Simulation summary

M'-gadolinium tantalate / SCAN / highest spin magnetic moment among all atomic sites: 6.830 μB
tetragonal ordered LiMnP0.5As0.5 (P4mm) / MACE-MPA-0 (machine-learned potential) (remark: without LO-TO splitting) / highest optical phonon frequency at Γ: 377 cm⁻¹
monoclinic ordered Y3In0.5Ga0.5N4 (C2/m), -0.8% uniaxial strain along [010] / LDA / lattice parameter a: 21.54 Å / b-axis length: 3.345 Å / lattice constant c: 5.854 Å / volumetric mass density: 6.564 g/cm^3 / average nearest-neighbor distance ⟨dNN⟩: 2.332 Å / distance from indium to the closest atom in its first coordination shell: 2.316 Å
monoclinic Sn6SiC5 (Cm), at 2 GPa / PBEsol / average volume per atom: 17 Å^3/atom
tetragonal In2SbAlN4 (I-4), on the lattice of In2GaAlN4 / PBEsol / average nearest-neighbor distance ⟨dNN⟩: 1.940 Å / Sb-site bond length averaged over the 4 nearest neighbours: 2.146 Å
trigonal KLaH2 (P-3m1) / PBEsol (remark: doubtful) / average DOS within approximately ±0.2 eV of the Fermi level: 0.338 states/eV per atom
silicon phosphide, nanosheet / PBE0@PBE / electron affinity: 3.3 eV
layered lithium cobalt oxide / MACE-MPA-0+D3(BJ) (machine-learned potential) / compression modulus: 174 GPa [lab value: bulk modulus 149 GPa (powder, high-pressure X-ray diffraction)]
defect chalcopyrite zinc thiogallate (I-4), +1% uniaxial strain along [100] / GLLB-SC / me*: 0.25 mₑ
rutile (titanium dioxide), +4.5% shear strain between [100] and [001] / GLLB-SC / theoretical VBM–CBM gap: 3.8 eV [lab value: unstrained TiO2 (rutile, P42/mnm): band gap 3.0 eV (direct)]
YLiTi2O6 (Pmn21) / PBEsol / average volume per atom: 11 Å^3/atom
In2GaPAs2 (P3m1) / PBEsol (remark: without LO-TO splitting) / highest optical phonon frequency at Γ: 339 cm⁻¹